DFT results

triclinic BiTeOF$_7$ [P$\bar{1}$] | HSEsol | computed VBM–CBM gap 5.44 eV
TlBa2LaHf4O12 [Pm] | DFT-r2SCAN | computed VBM–CBM gap 3.32 eV
hexagonal RbLuO$_2$ (rubidium lutetium oxide) [P6$_3$/mmc] | DFT-r2SCAN | computed VBM–CBM gap 4.03 eV
TlDyO2 [R-3m] | DFT-HSE06 (remark: 4f levels left out) | computed VBM–CBM gap 2.24 eV
trigonal LiGe$_{10}$MoTe$_8$Se$_4$ [P3m1] | DFT-HSE06 | computed VBM–CBM gap 0.48 eV
tetragonal MgHg$_2$Cd$_2$Te$_5$ (magnesium mercury cadmium telluride) [I$\bar{4}$m2] | r²SCAN+rVV10 | computed VBM–CBM gap 0.66 eV
Tl2ZnTe2 [P42/mcm] | DFT-HSE06 | computed VBM–CBM gap 1.05 eV
orthorhombic Rb$_3$VSe$_4$ (rubidium vanadium selenide) [Pnma] | DFT-HSE06 | computed VBM–CBM gap 2.21 eV
tetragonal BeGaAlGeN$_4$ [I$\bar{4}$] | HSEsol | computed VBM–CBM gap 4.45 eV
Hf2TaOs4In [P4/mmm] | DFT-r2SCAN | computed VBM–CBM gap 0.00 eV
Ir2Si3Se3 [R-3] | DFT-HSE06 | computed VBM–CBM gap 1.65 eV
triclinic CsAs$_3$O$_6$ [P1] | DFT-HSE06 | computed VBM–CBM gap 5.50 eV
NbTe2 [Cmcm] | optB86b-vdW | computed VBM–CBM gap 0.00 eV [measured: NbTe2 (C2/m): band gap = 0 eV (a metal, no gap)]
karrooite (magnesium dititanate) | r²SCANh | computed VBM–CBM gap 4.19 eV [measured: band gap = 3.4 eV (pseudobrookite)]
rhombohedral CuScHf$_3$Ge$_4$Se$_{12}$ [R3m] | r²SCAN+D4 | computed VBM–CBM gap 0.13 eV
palmierite-type Ba$_3$Nb$_2$O$_8$ | DFT-HSE06 | computed VBM–CBM gap 6.19 eV
orthorhombic Cs$_3$K$_3$Ba$_4$Ta$_2$O$_{12}$ [F222] | DFT-HSE06 | computed VBM–CBM gap 3.58 eV
rhombohedral Sc$_5$Hf$_3$O$_9$N$_3$ [R$\bar{3}$] | DFT-HSE06 | computed VBM–CBM gap 3.71 eV
monoclinic BaBe(PO$_4$)F [P2$_1$/c] | DFT-HSE06 | computed VBM–CBM gap 7.61 eV
Ge2TeSe [R3m] | DFT-HSE06 | computed VBM–CBM gap 0.54 eV
trigonal SbSiAs$_4$Te$_3$ [P$\bar{3}$] | DFT-r2SCAN | computed VBM–CBM gap 1.04 eV
monoclinic GaAl$_4$P$_5$ (gallium aluminum phosphide) [P2$_1$] | DFT-HSE06 | computed VBM–CBM gap 2.53 eV
tetragonal Rb$_2$Bi$_2$Hf$_3$S$_{10}$ (rubidium bismuth hafnium sulfide) [P4$_2$/m] | DFT-HSE06 | computed VBM–CBM gap 2.15 eV
monoclinic Ga$_2$AlTaSb$_2$O$_{12}$ [P2/c] | DFT-r2SCAN | computed VBM–CBM gap 2.69 eV
TiV4WAg2 [P4/nmm] | DFT-r2SCAN | computed VBM–CBM gap 0.00 eV
orthorhombic PbHfS$_3$ (lead hafnium sulfide) [Pnma] | HSE06 with spin-orbit coupling | computed VBM–CBM gap 2.00 eV
orthorhombic Y$_2$CrO$_6$ (yttrium chromium oxide) [Pnma] | DFT-r2SCAN | computed VBM–CBM gap 2.11 eV
MgSe [P4/nmm] | DFT-HSE06 | computed VBM–CBM gap 2.95 eV [measured: MgSe (zincblende, F-43m): band gap = 4.0 eV]
orthorhombic SrGa$_2$O$_4$ (strontium gallate) [Pnma] | DFT-r2SCAN | computed VBM–CBM gap 3.65 eV [measured: SrGa2O4 (phase not stated): optical gap = 4.7 eV (optical absorption)]
TeO3 [R-3c] | DFT-HSE06 | computed VBM–CBM gap 3.00 eV [measured: band gap = 3.25 eV (VF3-type rhombohedral (phase I, beta-TeO3), powder)]
trigonal B$_6$AsN$_4$ [P$\bar{3}$] | DFT-r2SCAN | computed VBM–CBM gap 0.00 eV
rhombohedral BiSc(BO$_3$)$_2$ [R$\bar{3}$] | DFT-HSE06 | computed VBM–CBM gap 5.13 eV